Hf6PtAl2 [P-62m, #189], -3% biaxial strain in the (11-20) plane, other dimensions held by PBEsol (remark: without LO-TO splitting) => highest optical phonon frequency at Γ 348 cm⁻¹
LaLuCu2O2Te2 [P4mm, #99] by PBEsol+U (remark: without LO-TO splitting) => highest optical phonon frequency at Γ 451 cm⁻¹
tantalum digermanide (TaGe2) [I4/mmm, #139] by PBEsol (remark: without LO-TO splitting) => highest optical phonon frequency at Γ 226 cm⁻¹
ZnAl3 [P-6m2] by HISS (remark: without LO-TO splitting) => highest optical phonon frequency at Γ 288 cm⁻¹
ordered In0.4Al0.6P [R3m, #160] by r²SCAN (remark: without LO-TO splitting) => highest optical phonon frequency at Γ 469 cm⁻¹
gallium mononitride (GaN), +6.75% shear strain between [1-100] and [11-20] by PBEsol (remark: without LO-TO splitting) => highest optical phonon frequency at Γ 677 cm⁻¹; vs lab value: unstrained GaN (P63mc): highest zone-centre phonon = 692 cm⁻¹ (300 K, inelastic x-ray scattering)
ordered Sc2P0.5As0.5Bi [P2/m, #10] by PET-OMat-S (machine-learned potential) (remark: without LO-TO splitting) => highest optical phonon frequency at Γ 291 cm⁻¹
GeSi2 [I4_1/amd, #141] by PBEsol (remark: without LO-TO splitting) => highest optical phonon frequency at Γ 481 cm⁻¹
WPt2 [Immm], +3% biaxial strain in the (001) plane, other dimensions held by EAM (force field) (remark: without LO-TO splitting) => highest optical phonon frequency at Γ 125 cm⁻¹
Bi3SbSe2Te4 [R3m, #160] by rVV10 (remark: without LO-TO splitting) => highest optical phonon frequency at Γ 159 cm⁻¹
ordered Pd4Te0.5S0.5 [P-4, #81], -2.4% biaxial strain in the (001) plane, other dimensions held by PBEsol (remark: without LO-TO splitting) => highest optical phonon frequency at Γ 324 cm⁻¹
Be2RuH6 [Fm-3m, #225] by PBEsol (remark: without LO-TO splitting) => highest optical phonon frequency at Γ 2214 cm⁻¹
In2B4As3Sb3 [P3m1, #156] by r²SCAN (remark: without LO-TO splitting) => highest optical phonon frequency at Γ 636 cm⁻¹
Ge2N2O [Cmc2_1, #36] by PBEsol (remark: without LO-TO splitting) => highest optical phonon frequency at Γ 881 cm⁻¹
In2AlP2As [Cm, #8] by HSE06 (remark: without LO-TO splitting) => highest optical phonon frequency at Γ 409 cm⁻¹
RuTiCN [Amm2, #38] by PET-OMat-S (machine-learned potential) (remark: without LO-TO splitting) => highest optical phonon frequency at Γ 648 cm⁻¹
ordered LiGe0.5Si0.5S2 [Fmm2, #42] by LDA (remark: without LO-TO splitting) => highest optical phonon frequency at Γ 526 cm⁻¹
ordered Hf0.5Ti0.5SeTe [P3m1, #156], on the lattice of HfZrSe2Te2 by rVV10 (remark: without LO-TO splitting) => highest optical phonon frequency at Γ 245 cm⁻¹
ordered Ga0.5Al0.5As0.5Sb0.5 [Pmm2, #25] by r²SCAN (remark: without LO-TO splitting) => highest optical phonon frequency at Γ 349 cm⁻¹
Al3B2P3As2 [R3m], -0.75% biaxial strain in the (0001) plane by HSE06 (remark: without LO-TO splitting) => highest optical phonon frequency at Γ 759 cm⁻¹
NiAuIn2 [P-3m1, #164] by HSE06 (remark: without LO-TO splitting) => highest optical phonon frequency at Γ 219 cm⁻¹
MoCo8 [I4/mmm] by PET-OMat-S (machine-learned potential) (remark: without LO-TO splitting) => highest optical phonon frequency at Γ 259 cm⁻¹
Ag3Te2 [P4mm, #99] by HSE06 (remark: without LO-TO splitting) => highest optical phonon frequency at Γ 150 cm⁻¹
Ag2Al [Cmc21] by MACE-MPA-0 (machine-learned potential) (remark: without LO-TO splitting) => highest optical phonon frequency at Γ 233 cm⁻¹